At the DFT (LDA) level, W2CoNi (C2/m) (remark: doubtful: it includes the strain energy of another functional's geometry) shows a ΔHf of 0.25 eV per atom.

According to DFT-HSE06, the (110) surface of La3ScZn4 (P4/mmm) (4.9 Å film) has a calculated energy band gap of 0.00 eV.

At the r2SCAN+SOC level, a (0001)-oriented surface of Pd2Sn3 (P6_3/mmc) (13.0 Å film) shows a WF of 4.05 eV.

According to DFT-HSE06, TmVO4 (thulium vanadate) (I4_1/a) has a calculated energy band gap of 0.00 eV. When TmVO4 (I41/amd) is measured, the band gap is 3.7 eV (optical measurement).

At the HISS level, a (010)-oriented surface of ordered Mg0.25Zn0.75Se0.25Te0.75 (Cm) (10.7 Å film) (remark: doubtful: it includes the strain energy of another functional's geometry) shows a γ_surf of 0.27 J m⁻².

According to DFT-r2SCAN, Zn substituting for Pd in MnPd2Ga (P4/mmm) (1 in 16) has a density of states within about 0.4 eV of the Fermi energy of 0.435 states/eV per atom, a spin polarization near the Fermi level of -30.62 %, a total magnetization of the cell of 34.21 μB and a largest atomic spin magnetic moment of 4.059 μB.

At the PBEsol+D3(BJ) level, a Zn(Cd) center in a sheet of CdBr2 (cadmium bromide) (1 in 12) shows an EA of 3.32 eV.

At the PET-OMat-S (machine-learned potential) level, CaLaPd2As2 (P-3m1) shows an elastic modulus C44 of 26.60 GPa, a Poisson's ratio (Hill) of 0.340, a speed of sound (longitudinal, polycrystalline) of 4.063 km/s, an isotropic aggregate VS of 2.001 km/s and an elastic Debye temperature θD of 237.7 K.

According to rev-vdW-DF2, a Ge(Si) center (next to 2 Hf, 2 Mo and 2 Pt) in HfMoPt4Si6 (Pm) (1 in 12) has a density of states within about 0.4 eV of the Fermi energy of 0.285 states/eV per atom.

According to DFT-r2SCAN, ordered Zr0.75Ti0.25O2 (Cmmm) has an a-axis length of 6.776 Å, a unit-cell parameter b of 6.795 Å and a unit cell dimension c of 6.374 Å.

According to DFT-r2SCAN, CsSr2BiO5 (Immm) has a calculated energy band gap of 1.70 eV.

At the DFT-PBEsol level, Li2BrI (I-42d) shows an atomic volume of 27.9 Å^3/atom.